Formula, Space group, Theory, Volume per atom [Å^3/atom], experimental value
Ni4Zn3Ge, Fmmm, GGA-PBEsol, 11.7, -
La2OS2, Cmc2_1, HSE, 23.0, -
MnFePtNi9, Amm2, SevenNet-l3i5 (machine-learned potential), 11.3, -
HfNbCoGe2, C2/m, PET-OMat-S (machine-learned potential), 16.0, -
YSbO3, R3m, HSE, 17.8, -
chalcopyrite CuGaSe2, I-42d, GGA-PBEsol, 21.7, "volume = 21.76 Å³/atom (293 K, diffraction)"
CaBiTeSeBr, C2/m, PET-OMat-S+D3(BJ) (machine-learned potential), 32.4, -
MgSc5Cu6, Immm, HSE, 17.2, -
Ba2SrNBi, P4/mmm, GAM, 34.7, -
SrCoZnP, P4/nmm, MACE-MPA-0 (machine-learned potential), 20.2, -
Zn3Sn2SiO9, C2, SevenNet-0+D3(BJ) (machine-learned potential), 15.6, -
hafnium mononitride, P6_3/mmc, GGA-PBEsol, 11.4, HfN (Fm-3m): volume = 11.53 Å³/atom (diffraction)
Rh3Cu, I4/mmm, r²SCAN, 13.3, -
Zr3Ti2Ag, P4/mmm, PET-OMat-S (machine-learned potential), 20.3, -
SrScHfPt2, I-4m2, GGA-PBEsol, 22.8, -
Ti5CuAl4, P4/mmm, PET-OMat-S (machine-learned potential), 15.8, -